First-principles data

According to PBE+D3(BJ), GeSiN2 (R3m) (remark: doubtful: the cell is unstable against strain in DFT) has an elastic constant C11 of 336.0 GPa, an elastic constant C12 of 89.35 GPa, an elastic constant C13 of -0.34 GPa, an elastic constant C33 of 43.87 GPa and an elastic constant C44 of -8.53 GPa.
At the MACE-MPA-0 (machine-learned potential) level, Pb5SSe4 (I4/mmm) ((110)-plane biaxial strain: -1.5%) shows a total energy per atom referenced to zero strain of 4.919 meV atom⁻¹ and a mean in-plane stress (negative in compression) of -1.848 GPa.
According to PET-MAD-S 1.6+D3(BJ) (machine-learned potential), CsCl-type RbI has a V/N of 41.9 Å^3/atom. Experimentally, RbI (Fm-3m) has a volume of 49.21 Å³/atom (diffraction).
According to PBE, K3CrF7 (P4/mbm) (+3% axial strain in the [100] direction) has a lattice parameter c of 5.602 Å, a theoretical density of 2.718 g/cm3, an average nearest-neighbour interatomic distance of 2.163 Å, a shortest Cr–X distance (X in the first shell) of 1.828 Å, a distance from chromium to the furthest atom in its first coordination sphere of 1.882 Å and a mean transverse strain ε_trans of -0.675 %.